Simulation summary

rock-salt lithium bromide by optB86b-vdW (remark: without LO-TO splitting) => highest optical phonon frequency at Γ 175 cm⁻¹; vs experiment: LiBr (Fm-3m): highest zone-centre phonon = 171 cm⁻¹ (film, 295 K, far-infrared transmission minimum)
zinc cobaltite in #227 by PBE+D3 (remark: without LO-TO splitting) => highest optical phonon frequency at Γ 689 cm⁻¹; vs experiment: ZnCo2O4 (Fd-3m): highest zone-centre phonon = 717.8 cm⁻¹ (film, resonance Raman)
V₂GeC in #194 by LAK (remark: without LO-TO splitting) => highest optical phonon frequency at Γ 661 cm⁻¹
rock-salt magnesia by PBE0 (remark: without LO-TO splitting) => highest optical phonon frequency at Γ 393 cm⁻¹; vs experiment: highest zone-centre phonon = 396.5 cm⁻¹ (rocksalt, single crystal, 295 K, infrared reflectance)
powellite (calcium molybdate) by r2SCAN+rVV10 (remark: without LO-TO splitting) => highest optical phonon frequency at Γ 897 cm⁻¹; vs experiment: highest zone-centre phonon = 877 cm⁻¹ (Raman spectroscopy)
rock-salt rubidium fluoride in #225 by revPBE+D3 (remark: without LO-TO splitting) => highest optical phonon frequency at Γ 136 cm⁻¹; vs experiment: highest zone-centre phonon = 156 cm⁻¹ (far-infrared reflection)
1T-titanium diselenide by r2SCAN+D3 (remark: without LO-TO splitting) => highest optical phonon frequency at Γ 305 cm⁻¹
rock-salt magnesium sulphide by revPBE (remark: without LO-TO splitting) => highest optical phonon frequency at Γ 213 cm⁻¹; vs experiment: highest zone-centre phonon = 240 cm⁻¹ (infrared spectroscopy)